When Y2Ir2In (space group Immm) is calculated with r²SCAN, the absorption cross section per particle volume (C_abs/V) for a small sphere immersed in water, 400 to 700 nm is 14 μm²/μm³ and the absorption cross section per particle volume (C_abs/V) for a small sphere immersed in water, 700 to 1350 nm is 6.9 μm²/μm³.
When trigonal AcH6NaRu (space group P3m1, no. 156) is calculated with HSE06, the computed minimum vertical gap between the valence and conduction bands is 2.56 eV, the computed E_gap with SO coupling is 2.53 eV and the computed lowest direct energy gap with spin–orbit effects is 2.53 eV.
When trigonal CdCsI6U (space group P312, no. 149) is calculated with r2SCAN+U, the volume is 52.6 Å³/atom.
When rhombohedral Ba3MoO8Ti (space group R3m, no. 160) is calculated with r²SCAN, the density of states effective mass for electrons is 14 m_e, the NC (300 K) is 1.3e+21 per cm³, the E_CB2 − E_CB1 is 0.00 eV, the valence-band hole effective mass is 11 m_e, the hole DOS effective mass is 24 m_e and the NV (300 K) is 3e+21 per cm³.
We ran r2SCAN+U on monoclinic Cr2Na3O6V (space group C2/m, no. 12) and found that its formation energy from the elements is -2.29 eV per atom.
Experiment gives Fe2GeRu (alloy, disordered inverse Heusler (XA, Hg2CuTi type), F-43m) an ordered moment of 2.49 μB (for Fe, 300 K, neutron powder diffraction). When orthorhombic Fe2GeRu (space group Pmmm, no. 47) is calculated with r²SCAN, the maximum integrated spin magnetization within an atomic sphere is 3.07 μB.
Measurements on CaZn(AsO4)(OH) (P212121) find a density of 4.12 g/cm³ (austinite). We ran r²SCAN on CaZn(AsO4)(OH) (space group P212121) and found that its E_above_hull is 0.0 meV atom⁻¹, its cohesion energy is 4.52 eV per atom and its density is 4.33 g/cc.
We ran r²SCAN on tetragonal InScTiZr (space group P4/nmm, no. 129) and found that its maximum integrated spin magnetization within an atomic sphere is 0.78 μB.